Calculated properties

[CHGNet 0.3.0 (machine-learned potential)] hexagonal SiO₂ (silicon dioxide) [P6₃22]: cell volume per atom = 16 Å³/atom [expt.: SiO2 (P3221): volume 12.56 Å³/atom (diffraction)]
[PET-OMat-S (machine-learned potential)] CuAu-ordered InGaP2 [P-4m2], -1% biaxial strain in the (001) plane: cell volume per atom = 23 Å³/atom
[rev-vdW-DF2] body-centered cubic potassium metal: cell volume per atom = 72 Å³/atom [expt.: volume 72.23 Å³/atom (78 K, diffraction)]
[rev-vdW-DF2] triclinic Al₂Ge₄O₁₁ [P-1], -0.5% uniaxial strain along [010]: cell volume per atom = 14 Å³/atom
[DFT-PBEsol] Ca3BN3 [P4/mmm]: cell volume per atom = 14 Å³/atom [expt.: volume 14.78 Å³/atom (diffraction)]
[SevenNet-l3i5 (machine-learned potential)] orthorhombic AlB₂N₂P [Imm2], -2.4% biaxial strain in the (001) plane (remark: doubtful: it relaxed to a cell whose proportions differ from the given one's by over 8%): cell volume per atom = 13 Å³/atom
[PET-OMat-S (machine-learned potential)] orthorhombic FeNiPdPt [Pmmm]: cell volume per atom = 14 Å³/atom
[DFT-r2SCAN] tetragonal NbO₆RuSr₂ [I4/m]: cell volume per atom = 13 Å³/atom
[GFN1-xTB (tight binding)] hexagonal MoS₈W₃ [P-6m2] (remark: doubtful: it relaxed to a cell whose proportions differ from the given one's by over 8%): cell volume per atom = 17 Å³/atom
[DFT-PBE] Sr3MgNi14 [R3m]: cell volume per atom = 15 Å³/atom
[PET-OMat-S (machine-learned potential)] trigonal B₂NP [P3m1], +2% uniaxial strain along [0001]: cell volume per atom = 9 Å³/atom
[DFT-PBEsol] orthorhombic F₄MnPd [Cmmm], no spin: cell volume per atom = 13 Å³/atom
[RPBE] rhombohedral Al₅Ir [R-3c], -1.6% biaxial strain in the (0001) plane: cell volume per atom = 15 Å³/atom
[PET-OMat-S (machine-learned potential)] LiNa2CuS2 [P-6m2]: cell volume per atom = 18 Å³/atom
[DFT-r2SCAN] rocksalt niobium(IV) carbide: cell volume per atom = 11 Å³/atom [expt.: volume 11.16 Å³/atom (diffraction)]
[Stillinger-Weber (force field)] rhombohedral Cd₅STe₄ [R3m]: cell volume per atom = 32 Å³/atom
[DFT-PBEsol] monoclinic Br₃Cs₂Ge₂I₃ [Cm], -1.2% biaxial strain in the (001) plane: cell volume per atom = 37 Å³/atom
[rev-vdW-DF2] orthorhombic NbSe₈TaW₂ [Pmm2], +0.8% biaxial strain in the (010) plane: cell volume per atom = 22 Å³/atom
[DFT-PBEsol] fluorite-type Al₂Cu: cell volume per atom = 16 Å³/atom [expt.: Al2Cu (I4/mcm): volume 14.96 Å³/atom (diffraction)]
[rev-vdW-DF2] tetragonal O₄Pb₃Sn [I4mm], +2.4% biaxial strain in the (001) plane: cell volume per atom = 20 Å³/atom
[DFT-PBEsol] Sn5Ge [Cm], +1.2% biaxial strain in the (010) plane: cell volume per atom = 33 Å³/atom
[DFT-PBE] MnZn3 [P-6m2] (remark: not the ground state): cell volume per atom = 14 Å³/atom [expt.: MnZn3 (Pm-3m): volume 14.38 Å³/atom (diffraction)]
[PET-MAD-S 1.6 (machine-learned potential)] Nb2Mo2CO3 [P3m1]: cell volume per atom = 11 Å³/atom
[rev-vdW-DF2] trigonal B₂Ga₃N₆Sb [P3m1]: cell volume per atom = 12 Å³/atom